Crystal & Symmetry & Theory & Result & lab value \\
\hline
Ti12In2GaSn & P-6m2 & PET-MAD-S 1.6 (machine-learned potential) & elastic constant C44 50.64 GPa; highest zone-centre vibration of the computed cell 276.8 cm⁻¹ & - \\
zincblende aluminum nitride & - & WC & volume 11 Å³/atom & AlN (P63mc): volume = 10.43 Å³/atom (diffraction) \\